Computed values

crystal  symmetry  case  method  volume [Å³ per atom]  expt.
lanthanum copper antimonide (LaCuSb2)  P4/nmm, No. 129  -  PET-OMAD-S (machine-learned potential)  24.0  -
ZnO (zinc oxide)  -  at 7.5 GPa  PBEsol  11.3  ZnO (P63mc) at ambient pressure: volume 11.80 Å³/atom (diffraction)
β-lead dioxide  -  at 6 GPa  MACE-MPA-0 (machine-learned potential)  14.1  PbO2 (P42/mnm) at ambient pressure: volume 13.88 Å³/atom (diffraction)
2H-silicon carbide  P6_3mc, No. 186  +3% biaxial strain in the (0001) plane  PBEsol  10.9  unstrained SiC (P63mc): volume 10.34 Å³/atom (diffraction)
hcp cadmium  P6_3/mmc, No. 194  at 1 GPa  LDA  20.0  Cd (P63/mmc) at ambient pressure: volume 21.59 Å³/atom (diffraction)
zirconium hafnium carbide (Zr2HfC3)  P-3m1, No. 164  -  PBEsol  12.6  -
AlSb (aluminum antimonide)  -  +2.25% uniaxial strain along [111]  PBEsol  29.5  unstrained AlSb (F-43m): volume 28.86 Å³/atom (diffraction)
InAlN2  R3m  -0.8% biaxial strain in the (0001) plane  r2SCAN  12.8  -
zircon-type LuVO4  I41/amd  at 6 GPa  LDA  11.8  LuVO4 (I41/amd) at ambient pressure: volume 12.80 Å³/atom (298 K, diffraction)
fluorite-type PtGa2  Fm-3m  -3% biaxial strain in the (110) plane  PBEsol  16.9  unstrained PtGa2 (Fm-3m): volume 17.21 Å³/atom (diffraction)
gamma titanium aluminide  -  -  PBE  16.2  -
rock-salt lead telluride  Fm-3m, No. 225  at 1 GPa  GFN1-xTB (tight binding)  29.9  PbTe (Fm-3m) at ambient pressure: volume 33.73 Å³/atom (diffraction)
GaAs (gallium arsenide)  -  -1% uniaxial strain along [110]  Tersoff (force field)  22.5  unstrained GaAs (F-43m): volume 22.59 Å³/atom (diffraction)
AlN (aluminum nitride)  F-43m, No. 216  -  LDA  10.3  AlN (P63mc): volume 10.43 Å³/atom (diffraction)
β-cristobalite SiO2  I-42d  -  PET-OMAD-S+D3(BJ) (machine-learned potential)  14.4  SiO2 (P3221): volume 12.57 Å³/atom (diffraction)
zinc-blende beryllium sulfide  F-43m, No. 216  +0.5% uniaxial strain along [110]  LDA  13.8  -
hcp lanthanum  -  -  LDA  32.8  La (Fm-3m): volume 37.03 Å³/atom (diffraction)
HfSiS4  I4_1/amd, No. 141  -  MACE-MPA-0 (machine-learned potential)  21.2  -
NiGa2 intermetallic  P-3m1, No. 164  -  r2SCAN  13.9  -
rock-salt ZrC  Fm-3m  -  r2SCAN  13.0  volume 12.98 Å³/atom (298 K, diffraction)
Pd (palladium)  -  -1.2% uniaxial strain along [001]  PET-OMat-S (machine-learned potential)  15.3  unstrained Pd (Fm-3m): volume 14.75 Å³/atom (diffraction)
rock-salt sodium bromide  -  -  LDA  24.3  volume 26.65 Å³/atom (305 K, diffraction)
LiF (lithium fluoride)  -  +1% uniaxial strain along [001]  PBEsol  8.1  unstrained LiF (Fm-3m): volume 8.17 Å³/atom (diffraction)
Ag2Au intermetallic  R-3m, No. 166  -  MACE-MPA-0 (machine-learned potential)  18.0  -